Relaxed structures from a DFT study of Re on Pb's site in PbZrO3 (Pbam)

They can include metastable forms and reference structures, such as a clean host or a free molecule. Learned potentials proposed many of the starting structures, and made any amorphous part.

A periodic cell (O96Pb31ReZr32, charge +1, atomic moments summing to 1.9 μB), relaxed in r2SCAN:
160
Lattice="0 11.8259 -8.2202 0 -11.8259 -8.2202 -11.8314 0 -8.2202" pbc="T T T"
Zr -10.314 -1.484 -22.558
O -9.355 0.426 -22.17
Re -11.179 1.471 -21.121
O -10.433 -1.951 -20.558
O -10.476 3.541 -20.554
O -11.544 0.287 -19.269
O -5.856 0.019 -18.865
O -11.784 5.886 -18.733
O -11.788 -5.848 -18.641
Zr -10.293 -1.392 -18.564
Zr -10.392 4.317 -18.583
Zr -10.421 -7.385 -18.501
O -8.668 -0.182 -18.544
Zr -7.453 1.466 -18.509
O -9.13 -3.119 -18.276
O -6.169 -2.783 -18.304
O -5.761 2.838 -18.233
O -8.764 2.99 -18.154
O -11.785 2.936 -17.968
Pb -7.624 -7.472 -16.493
Pb -10.091 -4.352 -16.479
Pb -7.167 -1.482 -16.47
O -10.704 -1.162 -16.494
Pb -4.709 1.508 -16.469
O -10.067 4.773 -16.468
O -7.713 7.025 -16.466
O -10.103 -7.141 -16.408
O -7.721 -4.816 -16.432
O -4.742 -1.17 -16.446
O -7.068 1.116 -16.434
Pb -10.572 1.558 -16.407
Pb -7.696 4.377 -16.449
Pb -10.09 7.402 -16.421
O -9.049 -3.092 -14.678
O -3.095 -3.052 -14.663
O -11.644 2.79 -14.651
O -8.965 8.854 -14.675
O -11.438 -9.23 -14.629
O -8.541 -8.588 -14.555
O -6.069 -2.892 -14.596
O -5.678 2.76 -14.603
O -8.678 3.094 -14.62
O -2.713 3.144 -14.627
Zr -10.355 -7.414 -14.359
Zr -4.49 -7.394 -14.415
Zr -7.361 -4.424 -14.383
Zr -10.307 -1.478 -14.41
Zr -4.391 -1.478 -14.389
Zr -7.452 1.446 -14.388
Zr -1.567 1.454 -14.444
Zr -4.501 4.446 -14.385
Zr -10.427 4.46 -14.413
Zr -7.347 7.369 -14.384
Zr -7.561 -10.376 -14.325
O -8.904 0.01 -14.275
O -5.957 5.869 -14.254
O -6.041 -6.026 -14.181
O -3.033 0.055 -14.226
O -8.921 5.944 -14.062
O -3.007 -5.888 -14.023
O -5.949 -0.041 -14
O -2.995 5.933 -14.018
O -8.958 -5.942 -13.874
O -0.133 -0.124 -13.904
Pb -7.497 -7.341 -12.463
Pb -4.777 -10.358 -12.399
Pb -1.812 -7.392 -12.373
Pb -10.692 1.48 -12.377
Pb -4.764 1.487 -12.406
Pb -7.746 4.419 -12.366
Pb -1.753 4.507 -12.381
O -7.186 -9.992 -12.312
O -4.293 -7.763 -12.339
Pb -4.136 -4.454 -12.277
Pb -10.068 -4.444 -12.26
O -7.572 -4.075 -12.334
O -1.641 -4.084 -12.337
O -10.484 -1.809 -12.341
O -4.562 -1.83 -12.321
Pb -7.055 -1.495 -12.286
O -7.227 1.825 -12.332
O -1.257 1.986 -12.331
O -10.215 4.094 -12.348
O -4.322 4.067 -12.336
Pb -10.06 7.383 -12.261
Pb -4.117 7.384 -12.31
O -7.555 7.721 -12.332
O -4.617 9.973 -12.329
Pb -1.273 -1.543 -12.223
Pb -7.087 10.314 -12.177
O -8.884 -6.017 -10.75
O -2.925 -5.937 -10.655
O -11.796 0.012 -10.638
O -5.864 0.021 -10.6
O -8.862 5.885 -10.622
O -2.937 5.875 -10.613
O -5.901 -5.91 -10.49
O -2.748 -0.131 -10.462
O -8.829 -0.054 -10.428
O -5.894 5.928 -10.425
Zr -4.497 -7.401 -10.283
Zr -7.354 -4.478 -10.292
Zr -1.433 -4.438 -10.273
Zr -10.282 -1.48 -10.286
Zr -4.337 -1.44 -10.275
Zr -7.444 1.458 -10.273
Zr -1.45 1.501 -10.266
Zr -4.492 4.423 -10.288
Zr -1.393 7.333 -10.285
Zr -7.343 7.352 -10.273
Zr -4.364 10.356 -10.271
O -9.106 -3.162 -10.057
O -3.193 -3.143 -10.055
O -6.126 -2.836 -10.054
O -0.299 -2.674 -10.142
O -11.684 2.837 -10.095
O -8.727 3.059 -10.075
O -3.161 8.692 -10.054
O -2.795 -8.762 -10.048
O -5.788 2.847 -9.976
O -2.814 2.988 -10.02
O -0.193 9.006 -10.038
Pb -10.559 1.462 -8.393
Pb -1.769 -7.424 -8.276
Pb -1.703 4.359 -8.266
O -1.175 -10.682 -8.242
O -4.134 -7.06 -8.231
O -1.746 -4.761 -8.22
Pb -4.194 -4.364 -8.177
Pb -7.088 -1.583 -8.237
Pb -1.27 -1.543 -8.162
O -4.705 -1.177 -8.231
O -10.626 -1.097 -8.201
O -1.156 0.996 -8.243
O -7.231 1.172 -8.172
Pb -4.769 1.534 -8.179
O -4.189 4.752 -8.226
O -1.749 7.067 -8.23
Pb -4.138 7.435 -8.234
Pb -1.206 10.256 -8.243
O -6.034 -2.917 -6.494
O -3.126 -3.085 -6.385
O -0.156 -2.874 -6.38
O -5.724 2.775 -6.362
O -2.765 3.079 -6.438
O -0.124 8.979 -6.424
Zr -1.412 -4.474 -6.16
Zr -4.417 -1.49 -6.151
Zr -1.554 1.433 -6.196
Zr -1.429 7.384 -6.167
O -3.02 0.014 -6.03
O -0.065 5.863 -6.029
O -0.064 -6.047 -5.945
O -6.057 -0.072 -5.847
O -0.031 -0.041 -5.804
O -1.634 -4.11 -4.106
Pb -1.147 -1.493 -4.099
O -1.335 1.801 -4.144
O -2.904 -0.064 -2.214
Zr -1.546 1.458 -2.087

A periodic cell (O96Pb31ReZr32, charge -3), relaxed in r2SCAN:
160
Lattice="0 11.8259 -8.2202 0 -11.8259 -8.2202 -11.8314 0 -8.2202" pbc="T T T"
Zr -10.29 -1.449 -22.581
O -8.848 -0.03 -22.544
O -10.55 -1.778 -20.551
Re -11.611 2.643 -20.552
O -9.937 3.945 -20.55
O -5.95 -0.039 -18.904
O -8.863 -0.019 -18.554
Zr -10.399 4.415 -18.55
Zr -10.422 -7.396 -18.484
Zr -10.292 -1.45 -18.522
Zr -7.472 1.464 -18.503
O -11.496 2.611 -18.367
O -6.062 -2.874 -18.259
O -5.706 2.782 -18.278
O -9.039 -3.077 -18.239
O -8.637 3.106 -18.201
Pb -10.133 -4.362 -16.458
Pb -7.139 -1.536 -16.467
O -4.782 -1.12 -16.455
O -10.108 4.701 -16.456
Pb -10.567 -10.382 -16.449
Pb -7.666 -7.43 -16.445
O -10.107 -7.122 -16.427
O -7.695 -4.764 -16.431
O -10.585 -1.145 -16.413
O -7.087 1.109 -16.439
Pb -10.566 1.441 -16.431
Pb -4.668 1.517 -16.411
Pb -7.665 4.393 -16.435
O -7.694 7.063 -16.45
Pb -10.133 7.465 -16.425
Pb -1.193 -1.442 -16.259
O -8.646 -8.729 -14.688
O -5.721 2.797 -14.67
O -9.059 -3.103 -14.606
O -3.055 -3.028 -14.639
O -6.107 -2.816 -14.601
O -11.59 2.757 -14.567
O -8.654 3.108 -14.613
O -2.796 3.1 -14.634
O -9.044 8.744 -14.639
O -11.5 -9.211 -14.517
Zr -7.47 -10.358 -14.377
Zr -4.508 -7.39 -14.376
Zr -7.338 -4.449 -14.394
Zr -10.302 -1.479 -14.382
Zr -4.361 -1.471 -14.402
O -3.045 0.058 -14.375
Zr -7.438 1.462 -14.389
Zr -1.493 1.525 -14.36
Zr -10.42 4.427 -14.398
Zr -4.491 4.436 -14.358
Zr -7.358 7.368 -14.393
Zr -10.396 -7.411 -14.33
O -0.2 -0.273 -14.318
O -6.03 5.827 -14.309
O -3.186 6.122 -14.259
O -5.945 -5.941 -14.219
O -8.883 0.014 -14.235
O -8.877 -5.929 -13.999
O -3.002 -5.893 -14.001
O -5.928 -0.001 -13.97
O -8.948 5.944 -14.026
Pb -4.763 -10.359 -12.327
O -7.24 -9.988 -12.33
O -4.303 -7.762 -12.33
Pb -7.608 -7.396 -12.318
Pb -1.786 -7.379 -12.33
Pb -4.086 -4.461 -12.337
Pb -9.988 -4.412 -12.335
O -7.56 -4.092 -12.33
O -1.623 -4.117 -12.331
O -10.503 -1.849 -12.331
O -4.545 -1.797 -12.33
Pb -7.044 -1.483 -12.336
Pb -1.193 -1.254 -12.334
O -1.384 1.171 -12.331
Pb -4.758 1.428 -12.317
Pb -10.674 1.512 -12.326
O -7.225 1.872 -12.33
O -10.199 4.071 -12.33
O -4.518 4.16 -12.331
Pb -7.697 4.426 -12.326
Pb -1.515 4.545 -12.327
Pb -10.04 7.348 -12.335
Pb -4.112 7.332 -12.335
O -7.563 7.699 -12.331
O -4.571 9.964 -12.33
Pb -7.039 10.356 -12.341
O -8.882 -5.927 -10.663
O -3.007 -5.888 -10.66
O -5.936 -0.006 -10.691
O -8.954 5.948 -10.635
O -0.084 -6.013 -10.434
O -5.955 -5.95 -10.442
O -8.893 0.022 -10.427
O -6.041 5.816 -10.351
O -0.01 5.9 -10.402
O -3.194 6.128 -10.402
Zr -1.528 -10.361 -10.277
Zr -4.508 -7.388 -10.285
Zr -7.338 -4.447 -10.267
Zr -1.419 -4.438 -10.285
Zr -10.305 -1.48 -10.28
Zr -4.361 -1.474 -10.259
O -0.207 -0.279 -10.344
O -3.058 0.07 -10.292
Zr -7.442 1.461 -10.27
Zr -1.492 1.523 -10.301
Zr -4.492 4.439 -10.302
Zr -7.359 7.37 -10.269
Zr -1.414 7.405 -10.265
Zr -4.365 10.362 -10.274
O -2.725 -8.689 -10.079
O -9.055 -3.1 -10.052
O -6.101 -2.821 -10.057
O -11.586 2.753 -10.096
O -3.048 -3.021 -10.018
O -5.711 2.786 -10.002
O -8.65 3.113 -10.05
O -2.79 3.105 -10.031
O -3.065 8.835 -9.974
O -0.136 8.947 -10.05
O -0.04 -3.003 -9.91
Pb -1.192 -1.448 -8.401
Pb -4.135 7.357 -8.36
Pb -1.767 -7.428 -8.255
O -4.144 -7.098 -8.251
O -1.163 -10.604 -8.244
O -1.759 -4.83 -8.229
Pb -7.139 -1.535 -8.194
O -10.583 -1.147 -8.248
O -4.78 -1.12 -8.206
O -7.086 1.109 -8.222
O -1.164 1.222 -8.197
Pb -4.666 1.516 -8.249
Pb -1.767 4.396 -8.183
O -4.146 4.723 -8.19
O -1.759 6.995 -8.213
Pb -4.132 -4.473 -8.083
O -3.069 -2.996 -6.462
O -0.043 8.827 -6.527
O -6.07 -2.864 -6.395
O -0.138 -2.876 -6.391
O -5.712 2.785 -6.383
O -2.727 3.133 -6.361
Zr -1.412 -4.423 -6.176
Zr -4.362 -1.462 -6.167
Zr -1.525 1.466 -6.164
Zr -1.417 7.387 -6.159
O -0.005 -5.923 -6.037
O -2.999 0.053 -5.987
O -0.077 5.817 -6.005
O -5.942 -0.035 -5.756
O -0.024 -0.033 -5.778
O -1.709 -4.085 -4.11
Pb -1.156 -1.453 -4.113
O -1.306 1.84 -4.11
O -0.029 -0.036 -2.442
O -3.006 0.058 -2.231

A periodic cell (O96Pb31ReZr32, charge +5), relaxed in r2SCAN:
160
Lattice="0 11.8259 -8.2202 0 -11.8259 -8.2202 -11.8314 0 -8.2202" pbc="T T T"
O -11.615 0.369 -21.929
O -11.458 2.953 -21.88
O -10.527 -1.819 -20.551
O -9.528 1.512 -20.539
Re -11.238 1.617 -20.546
O -11.618 0.361 -19.169
O -11.469 2.943 -19.199
O -11.826 5.858 -18.814
O -5.756 0.165 -18.745
Zr -7.5 1.473 -18.574
Zr -10.25 -1.49 -18.533
O -8.692 -0.183 -18.515
O -6.167 -2.755 -18.38
O -9.097 -3.101 -18.269
O -8.733 3.093 -18.254
Zr -10.27 4.525 -18.345
O -5.862 2.972 -18.097
Pb -4.789 1.462 -16.565
O -10.236 -7.02 -16.457
Pb -10.075 -4.339 -16.487
Pb -7.22 -1.426 -16.548
O -10.687 -1.178 -16.496
O -7.149 1.134 -16.479
O -7.727 -4.742 -16.432
O -4.792 -1.247 -16.441
Pb -7.423 4.234 -16.396
O -10.237 4.806 -16.425
O -7.726 7.085 -16.449
Pb -10.075 7.488 -16.393
O -10.686 10.651 -16.384
Pb -10.524 1.344 -16.13
O -5.837 2.931 -14.765
O -8.739 3.055 -14.684
O -8.731 -8.731 -14.624
O -3.184 -3.151 -14.621
O -9.124 -3.143 -14.607
O -2.794 3.084 -14.63
O -9.095 8.728 -14.612
Zr -10.267 -7.299 -14.536
O -6.162 -2.817 -14.501
O -0.28 -2.698 -14.508
O -11.693 2.868 -14.539
Zr -4.468 -7.385 -14.387
Zr -7.365 -4.432 -14.393
Zr -10.308 -1.49 -14.388
Zr -4.442 -1.539 -14.413
O -8.884 0.002 -14.381
Zr -1.732 1.418 -14.416
Zr -7.436 1.454 -14.391
Zr -10.394 4.437 -14.356
Zr -4.491 4.437 -14.356
Zr -7.335 7.354 -14.391
O -8.693 11.647 -14.362
Zr -7.497 -10.353 -14.311
O -2.941 -0.095 -14.333
O -11.707 0.13 -14.272
O -5.886 5.946 -14.273
Zr -10.248 10.337 -14.348
O -5.973 -5.94 -14.17
O -11.829 -5.97 -14.069
O -2.911 -5.95 -13.959
O -5.875 0.056 -14.037
O -8.871 5.916 -14.002
O -2.941 5.913 -13.967
O -8.943 -5.96 -13.898
Pb -4.689 -10.441 -12.33
O -6.955 -9.909 -12.332
O -4.553 -7.748 -12.331
Pb -7.208 -7.295 -12.331
Pb -1.615 -7.244 -12.331
Pb -10.074 -4.428 -12.328
Pb -4.138 -4.446 -12.329
O -7.613 -4.083 -12.33
O -1.664 -4.035 -12.331
O -4.584 -1.793 -12.331
O -10.542 -1.671 -12.33
Pb -1.211 -1.725 -12.33
Pb -7.064 -1.586 -12.33
Pb -4.797 1.354 -12.332
Pb -10.692 1.465 -12.33
O -1.525 1.721 -12.33
O -7.238 1.845 -12.331
O -10.15 4.034 -12.33
O -4.411 4.07 -12.331
Pb -7.674 4.437 -12.33
Pb -1.687 4.515 -12.332
Pb -10.069 7.317 -12.33
Pb -4.124 7.377 -12.332
O -7.547 7.758 -12.331
O -4.528 10.093 -12.331
Pb -7.045 10.164 -12.332
O -8.942 -5.964 -10.762
O -2.91 -5.952 -10.703
O -8.87 5.915 -10.66
O -2.94 5.912 -10.694
O -0.004 -5.893 -10.571
O -5.873 0.058 -10.624
O -5.969 -5.937 -10.493
O -11.706 0.132 -10.387
O -5.886 5.946 -10.388
Zr -1.537 -10.358 -10.277
Zr -4.469 -7.386 -10.275
Zr -7.364 -4.432 -10.268
Zr -10.308 -1.49 -10.272
O -2.937 -0.098 -10.33
O -8.884 0.001 -10.282
Zr -7.436 1.454 -10.272
Zr -10.394 4.436 -10.305
Zr -4.491 4.438 -10.306
Zr -1.409 7.327 -10.286
Zr -7.335 7.354 -10.27
Zr -4.375 10.355 -10.262
Zr -1.429 -4.434 -10.249
O -6.162 -2.816 -10.16
O -0.281 -2.699 -10.154
Zr -4.441 -1.538 -10.25
Zr -1.731 1.42 -10.242
O -9.125 -3.144 -10.054
O -11.695 2.869 -10.122
O -0.243 9.052 -10.108
O -2.85 -8.787 -10.012
O -3.186 -3.154 -10.044
O -8.74 3.054 -9.978
O -2.799 3.081 -10.028
O -3.146 8.7 -10.027
O -5.838 2.932 -9.897
Pb -10.524 1.344 -8.531
Pb -1.785 -7.458 -8.277
O -1.097 1.29 -8.322
Pb -7.423 4.237 -8.268
Pb -4.195 7.434 -8.273
Pb -1.282 10.292 -8.327
O -4.097 -6.971 -8.218
O -1.726 -4.79 -8.214
Pb -4.195 -4.392 -8.168
O -4.791 -1.249 -8.222
O -7.148 1.133 -8.184
Pb -1.785 4.369 -8.166
O -4.097 4.856 -8.223
O -1.726 7.035 -8.227
O -1.095 -10.533 -8.116
Pb -1.282 -1.531 -8.112
Pb -7.218 -1.429 -8.115
Pb -4.787 1.464 -8.102
O -5.858 2.971 -6.569
O -3.146 -3.127 -6.414
O -2.847 3.041 -6.428
O -6.167 -2.755 -6.281
O -0.244 -2.773 -6.331
Zr -1.41 -4.499 -6.156
Zr -4.374 -1.47 -6.18
O -2.814 -0.122 -6.174
Zr -1.537 1.468 -6.163
Zr -1.429 7.393 -6.192
O -5.755 0.163 -5.918
O -0.006 5.931 -5.87
O -1.644 -4.013 -4.111
Pb -1.227 -1.622 -4.113
O -1.321 1.663 -4.11
O -2.816 -0.121 -2.045

A periodic cell (O96Pb31ReZr32, charge -2, atomic moments summing to 0.9 μB), relaxed in r2SCAN:
160
Lattice="0 11.8259 -8.2202 0 -11.8259 -8.2202 -11.8314 0 -8.2202" pbc="T T T"
Zr -10.304 -1.442 -22.574
O -8.862 -0.027 -22.542
Re -11.604 2.614 -20.55
O -10.571 -1.792 -20.549
O -10.069 3.986 -20.548
O -5.961 -0.042 -18.897
O -8.873 -0.017 -18.554
Zr -10.431 -7.399 -18.494
Zr -10.305 -1.443 -18.524
Zr -7.483 1.467 -18.507
Zr -10.394 4.413 -18.493
O -6.064 -2.883 -18.251
O -11.515 2.626 -18.344
O -5.718 2.779 -18.278
O -9.047 -3.072 -18.232
O -8.649 3.12 -18.213
Pb -10.569 -10.389 -16.471
Pb -7.651 -7.429 -16.46
Pb -10.131 -4.341 -16.48
Pb -7.145 -1.533 -16.47
O -4.785 -1.119 -16.456
O -10.117 -7.101 -16.432
O -7.703 -4.784 -16.433
O -10.608 -1.142 -16.416
O -7.096 1.117 -16.44
Pb -10.568 1.434 -16.405
Pb -4.689 1.506 -16.427
Pb -7.647 4.394 -16.413
O -10.117 4.723 -16.446
O -7.702 7.044 -16.444
Pb -10.13 7.487 -16.398
O -8.657 -8.714 -14.671
O -3.061 -3.026 -14.661
O -5.716 2.784 -14.659
O -9.051 -3.091 -14.626
O -6.101 -2.836 -14.609
O -11.598 2.752 -14.574
O -8.661 3.111 -14.617
O -2.757 3.129 -14.588
O -9.05 8.75 -14.644
O -11.52 -9.198 -14.537
Zr -7.482 -10.355 -14.37
Zr -10.393 -7.414 -14.381
Zr -4.52 -7.392 -14.374
Zr -7.352 -4.444 -14.395
Zr -10.307 -1.484 -14.378
Zr -4.371 -1.473 -14.402
O -3.058 0.064 -14.374
Zr -7.445 1.461 -14.385
Zr -1.499 1.499 -14.394
Zr -10.43 4.425 -14.383
Zr -4.496 4.433 -14.36
Zr -7.362 7.366 -14.387
O -0.215 -0.265 -14.282
O -6.044 5.813 -14.298
O -5.985 -5.967 -14.202
O -8.904 0.025 -14.24
O -3.19 6.112 -14.238
O -8.922 -5.919 -13.997
O -3.024 -5.883 -13.998
O -5.948 -0.016 -13.975
O -8.959 5.946 -14.018
Pb -4.773 -10.352 -12.326
O -7.248 -9.985 -12.328
O -4.324 -7.762 -12.328
Pb -7.632 -7.362 -12.318
Pb -1.8 -7.391 -12.328
Pb -4.109 -4.464 -12.333
Pb -10.016 -4.43 -12.331
O -7.581 -4.106 -12.329
O -1.64 -4.082 -12.329
O -10.5 -1.849 -12.329
O -4.546 -1.798 -12.329
Pb -7.053 -1.478 -12.332
Pb -1.206 -1.282 -12.332
O -1.445 1.314 -12.33
Pb -4.754 1.435 -12.317
Pb -10.674 1.487 -12.326
O -7.237 1.865 -12.328
O -10.208 4.064 -12.328
O -4.492 4.151 -12.329
Pb -7.697 4.431 -12.325
Pb -1.58 4.605 -12.325
Pb -10.056 7.347 -12.332
Pb -4.136 7.339 -12.333
O -7.568 7.703 -12.329
O -4.584 9.959 -12.329
Pb -7.053 10.362 -12.337
O -8.925 -5.916 -10.661
O -3.026 -5.879 -10.659
O -5.953 -0.02 -10.684
O -8.962 5.948 -10.639
O -5.991 -5.973 -10.456
O -0.091 5.818 -10.482
O -0.092 -6.012 -10.449
O -0.221 -0.269 -10.377
O -8.909 0.029 -10.419
O -6.052 5.806 -10.36
O -3.196 6.116 -10.419
Zr -1.54 -10.362 -10.284
Zr -4.519 -7.391 -10.284
Zr -7.351 -4.442 -10.262
Zr -1.428 -4.442 -10.287
Zr -10.308 -1.484 -10.28
Zr -4.371 -1.474 -10.256
O -3.067 0.073 -10.291
Zr -7.448 1.46 -10.271
Zr -1.497 1.499 -10.267
Zr -4.497 4.435 -10.297
Zr -7.363 7.368 -10.271
Zr -1.429 7.401 -10.261
Zr -4.375 10.362 -10.276
O -2.738 -8.693 -10.088
O -11.597 2.75 -10.084
O -2.753 3.133 -10.075
O -9.049 -3.088 -10.031
O -3.057 -3.021 -9.996
O -6.096 -2.84 -10.048
O -5.709 2.775 -10.009
O -8.659 3.114 -10.041
O -3.071 8.828 -9.971
O -0.133 8.929 -10.045
O -0.056 -2.996 -9.918
Pb -1.201 -1.468 -8.382
O -1.177 -10.63 -8.254
Pb -1.77 -7.428 -8.251
Pb -4.141 7.372 -8.344
O -4.153 -7.112 -8.247
O -1.757 -4.838 -8.225
Pb -7.144 -1.531 -8.187
O -10.606 -1.145 -8.242
O -4.783 -1.119 -8.202
O -7.094 1.117 -8.218
O -1.178 1.198 -8.185
Pb -4.687 1.507 -8.231
Pb -1.771 4.397 -8.185
O -4.154 4.708 -8.191
O -1.756 6.987 -8.213
Pb -4.138 -4.458 -8.095
Pb -1.202 10.359 -8.056
O -3.073 -3.002 -6.462
O -0.057 8.831 -6.517
O -6.071 -2.874 -6.399
O -0.134 -2.894 -6.392
O -5.721 2.781 -6.38
O -2.739 3.131 -6.349
Zr -1.427 -4.426 -6.176
Zr -4.372 -1.463 -6.162
Zr -1.539 1.465 -6.154
Zr -1.428 7.383 -6.153
O -0.087 -6.005 -5.956
O -3.005 0.045 -5.975
O -0.088 5.816 -5.986
O -5.956 -0.039 -5.76
O -0.036 -0.043 -5.771
O -1.721 -4.114 -4.109
Pb -1.164 -1.449 -4.111
O -1.307 1.84 -4.108
O -0.04 -0.045 -2.447
O -3.011 0.049 -2.24

A periodic cell (O96Pb31ReZr32, atomic moments summing to 2.8 μB), relaxed in r2SCAN:
160
Lattice="0 11.8259 -8.2202 0 -11.8259 -8.2202 -11.8314 0 -8.2202" pbc="T T T"
Zr -10.302 -1.444 -22.571
O -11.531 2.655 -22.584
O -8.874 -0.02 -22.542
O -10.589 -1.805 -20.548
Re -11.443 2.528 -20.547
O -10.031 3.952 -20.547
O -5.948 -0.053 -18.884
O -8.863 -0.03 -18.551
Zr -10.411 -7.425 -18.505
Zr -10.301 -1.443 -18.525
Zr -7.478 1.458 -18.51
O -11.537 2.66 -18.511
Zr -10.315 4.468 -18.435
O -6.063 -2.886 -18.251
O -5.712 2.767 -18.271
O -9.037 -3.075 -18.234
O -8.633 3.115 -18.192
Pb -10.547 -10.406 -16.473
Pb -7.572 -7.455 -16.496
Pb -10.113 -4.328 -16.499
Pb -7.14 -1.545 -16.488
Pb -4.705 1.479 -16.458
O -10.123 -7.131 -16.438
O -7.689 -4.811 -16.438
O -10.594 -1.137 -16.416
O -4.763 -1.133 -16.45
O -7.088 1.109 -16.443
Pb -10.548 1.42 -16.406
Pb -7.578 4.374 -16.384
O -10.121 4.699 -16.433
O -7.688 7.015 -16.437
Pb -10.114 7.5 -16.372
O -8.616 -8.695 -14.664
O -3.041 -3.033 -14.696
O -9.018 -3.081 -14.628
O -6.055 -2.894 -14.643
O -5.688 2.743 -14.634
O -8.63 3.112 -14.622
O -9.03 8.756 -14.643
O -11.55 2.699 -14.548
O -2.697 3.114 -14.507
Zr -7.478 -10.371 -14.362
Zr -10.32 -7.357 -14.441
Zr -4.498 -7.41 -14.377
Zr -7.337 -4.458 -14.4
Zr -10.297 -1.496 -14.375
Zr -4.4 -1.531 -14.396
Zr -7.441 1.441 -14.386
Zr -1.579 1.38 -14.445
Zr -10.413 4.404 -14.369
Zr -4.478 4.414 -14.355
Zr -7.342 7.352 -14.384
O -0.232 -0.286 -14.283
O -8.954 0.061 -14.263
O -3.108 0.074 -14.297
O -6.023 5.79 -14.288
O -5.993 -6.009 -14.222
O -3.122 6.032 -14.149
O -8.935 -5.909 -13.997
O -3.035 -5.874 -14.005
O -5.983 -0.073 -13.98
O -8.945 5.93 -14.015
Pb -4.767 1.45 -12.352
Pb -4.758 -10.375 -12.33
O -7.233 -9.979 -12.325
O -4.328 -7.767 -12.326
Pb -7.594 -7.42 -12.347
Pb -1.794 -7.441 -12.327
Pb -4.128 -4.518 -12.317
Pb -10.006 -4.413 -12.321
O -7.562 -4.132 -12.328
O -1.622 -4.083 -12.326
O -10.502 -1.864 -12.326
O -4.574 -1.85 -12.328
Pb -7.071 -1.478 -12.317
Pb -1.185 -1.357 -12.323
O -1.31 1.391 -12.326
Pb -10.644 1.482 -12.333
O -7.243 1.837 -12.326
O -10.179 4.027 -12.327
O -4.47 4.1 -12.326
Pb -7.664 4.42 -12.335
Pb -1.621 4.585 -12.332
Pb -10.027 7.331 -12.321
Pb -4.117 7.343 -12.321
O -7.554 7.686 -12.326
O -4.57 9.96 -12.326
Pb -7.038 10.339 -12.322
O -8.927 -5.914 -10.654
O -5.98 -0.067 -10.668
O -3.027 -5.882 -10.648
O -8.94 5.925 -10.636
O -0.076 -6.038 -10.456
O -0.091 5.752 -10.51
O -3.117 6.028 -10.502
O -5.977 -5.995 -10.431
O -0.225 -0.28 -10.37
O -8.945 0.054 -10.389
O -3.092 0.059 -10.353
O -6.012 5.802 -10.365
Zr -4.501 -7.412 -10.275
Zr -7.336 -4.462 -10.255
Zr -1.413 -4.483 -10.289
Zr -10.296 -1.494 -10.278
Zr -4.402 -1.524 -10.259
Zr -7.437 1.446 -10.267
Zr -4.479 4.411 -10.299
Zr -7.342 7.35 -10.268
Zr -1.409 7.354 -10.262
Zr -4.362 10.339 -10.27
Zr -1.58 1.383 -10.209
O -2.715 -8.697 -10.107
O -11.559 2.704 -10.104
O -2.707 3.108 -10.139
O -9.025 -3.087 -10.031
O -3.054 -3.044 -9.963
O -6.066 -2.886 -10.018
O -5.707 2.763 -9.997
O -8.644 3.101 -10.023
O -3.067 8.775 -9.986
O -0.106 8.887 -9.995
O -0.051 -3.014 -9.892
Pb -1.17 -1.575 -8.32
Pb -4.122 7.371 -8.297
O -1.167 -10.569 -8.231
Pb -1.744 -7.46 -8.223
O -4.121 -7.159 -8.228
O -1.749 -4.877 -8.218
Pb -7.139 -1.543 -8.165
O -10.595 -1.135 -8.239
O -4.762 -1.138 -8.204
O -7.09 1.107 -8.205
O -1.165 1.256 -8.201
Pb -4.707 1.481 -8.198
Pb -1.743 4.368 -8.211
O -4.119 4.671 -8.203
O -1.748 6.949 -8.214
Pb -4.125 -4.447 -8.137
Pb -1.173 10.246 -8.112
O -3.062 -3.044 -6.452
O -0.046 8.806 -6.544
O -6.053 -2.895 -6.405
O -0.101 -2.942 -6.44
O -5.704 2.762 -6.381
O -2.711 3.133 -6.327
Zr -1.411 -4.469 -6.172
Zr -4.363 -1.486 -6.162
Zr -1.528 1.449 -6.145
Zr -1.415 7.344 -6.141
O -3.006 0.039 -5.988
O -0.083 5.782 -5.977
O -0.099 -6.078 -5.923
O -5.953 -0.056 -5.769
O -0.067 -0.093 -5.788
O -1.671 -4.16 -4.107
Pb -1.165 -1.454 -4.102
O -1.31 1.816 -4.107
O -0.062 -0.089 -2.425
O -3.002 0.033 -2.225
Zr -1.528 1.449 -2.069
